Q: What does PBEsol give for Ge₂N₂O (No. 36)?
A: The static dielectric constant is 7.6.

Q: What does PET-OMAD-S (machine-learned potential) give for BaY₂O₄ (barium yttrium oxide) (No. 227) (+2.25% biaxial strain in the (110) plane)?
A: The energy relative to the unstrained cell is 7.491 meV/atom and the mean in-plane stress, positive in tension is 3.529 GPa.

Task: estimate the r2SCAN result for SrPb₂O₂Cl₂ (No. 12).
Answer: electron effective mass 0.58 electron masses

Q: What does PBEsol give for NbAuAl₂ (No. 123)?
A: The formation energy is -0.31 eV per atom.

Q: What does HSE06 give for YSc3Cu4 (P4/mmm) (remark: doubtful: it includes the strain energy of another functional's geometry)?
A: The formation energy is -0.26 eV per atom.

Task: estimate the DD-r2SCANH result for Ba₂Bi₂O₂Se₃ (No. 12).
Answer: computed band gap 2.21 eV

Q: What does PBEsol give for InAlSe₂ (No. 140)?
A: The volume is 24.8 Å³ per atom.

Q: What does HSE06 give for SnPbC3Si3 (Pm)?
A: The density of states within about 0.4 eV of the Fermi level is 0.172 states/eV per atom, the shear modulus (Hill average) is 29.13 GPa, the Young's modulus (Hill average) is 72.85 GPa, the highest zone-centre vibration of the computed cell is 894.0 cm⁻¹, the Poisson's ratio (Hill average) is 0.250 and the longitudinal speed of sound in a polycrystal is 3.857 km/s.

Task: estimate the LDA result for KLaHf₂O₆ (No. 123) (on the lattice of KLaTi2O6).
Answer: computed band gap 3.42 eV

Task: estimate the SevenNet-l3i5 (machine-learned potential) result for W₂Si (No. 140).
Answer: formation energy -0.17 eV per atom

Q: What does HSE06 give for orthorhombic ruthenium diboride (+2.25% shear strain between [001] and [100])?
A: The computed band gap is 0.00 eV.
Experiment gives unstrained RuB2 (Pmmn) a band gap of 0 eV (a metal, no gap).

Task: estimate the r2SCAN result for Be₂Si (No. 225) (remark: without LO-TO splitting).
Answer: highest zone-center phonon 453 cm⁻¹

Q: What does r2SCAN+rVV10 give for Zr₃Ge (No. 221)?
A: The formation energy is -0.42 eV per atom.

Task: estimate the GAM result for Ba₄BiTe₂Br (No. 139) (remark: doubtful).
Answer: electron effective mass 0.38 electron masses

Q: What does CHGNet 0.3.0 (machine-learned potential) give for HP-bismuth oxide (No. 159) (+1.6% biaxial strain in the (10-10) plane)?
A: The energy relative to the unstrained cell is 0.563 meV/atom and the mean in-plane stress, positive in tension is 0.431 GPa.

Q: What does AM05 give for Y₂NiAg (No. 38) (+6.75% shear strain between [001] and [100])?
A: The density of states within about 0.2 eV of the Fermi level is 0.664 states/eV per atom, the mean Fermi velocity is 3.859 10⁵ m/s, the energy relative to the unstrained cell is 8.535 meV/atom and the shear stress is 1.873 GPa.